{"formula": "Mn2LiNaO4", "sg": "#3", "case": "ε_[001] = -3%, uniaxial", "xc": "SevenNet-0+D3(BJ) (machine-learned potential)", "atomic volume [Å^3/atom]": 10.2}
{"formula": "AlInB2N4", "sg": "#6", "case": "+2% equibiaxial strain in (010)", "xc": "DFT-PBE", "atomic volume [Å^3/atom]": 10.8}
{"formula": "Au3Be4In", "sg": "#146", "xc": "MACE-MPA-0 (machine-learned potential)", "atomic volume [Å^3/atom]": 13.6}
{"formula": "Ca2Ta2O7", "sg": "Fd-3m", "xc": "DFT-PBE", "atomic volume [Å^3/atom]": 13.3, "experimental value": "volume 12.67 Å³/atom (diffraction)"}